How well do first-principles methods describe La9Sb16Br3 (P63/m)?

Volume. Calculations give 30.52 Å³/atom with r2SCAN+rVV10. In the lab it is 30.14 Å³/atom (293 K, diffraction).